C15H8Cl4N2O (space group P-1) by HSE → calculated band gap 3.30 eV
laihunite (Fe3Si2O8) by HSE → calculated band gap 1.88 eV
Cl6 Cs2 Se1 (space group Fm-3m) by HSE → calculated band gap 3.28 eV
Ca3 Ir1 O6 Sr1 (space group C2) by r²SCAN → calculated band gap 0.29 eV
I3 In1 Sr1 (space group Cmcm) by r2SCAN+rVV10 → calculated band gap 3.08 eV
MoN2F4 (space group P-1) by HSE → calculated band gap 2.32 eV
La6Co13Bi (space group I4/mcm) by r²SCAN → calculated band gap 0.00 eV
Eu6 O12 Sb1 (space group R-3) by HSE → calculated band gap 0.00 eV
C6 Co1 Cs2 N6 Rb1 (space group P21/c) by r²SCAN → calculated band gap 4.90 eV
Sr8ZnSn2 (space group C2/m) by r²SCAN → calculated band gap 0.00 eV
AgTi2(PO4)3 (space group R-3c) by HSE → calculated band gap 3.72 eV
CaTaRu2 (space group P4/mmm) by r²SCAN → calculated band gap 0.00 eV
Co6 Fe1 Ge1 (space group P-6m2) by HSE → calculated band gap 0.00 eV
TlSbP2S6 (space group P21) by HSE → calculated band gap 2.63 eV [experiment: band gap = 2.34 eV (powder, diffuse reflectance)]
Ba2VO3(PO4) (space group Cm) by HSE → calculated band gap 4.93 eV
h-W2N3 by HSE → calculated band gap 0.00 eV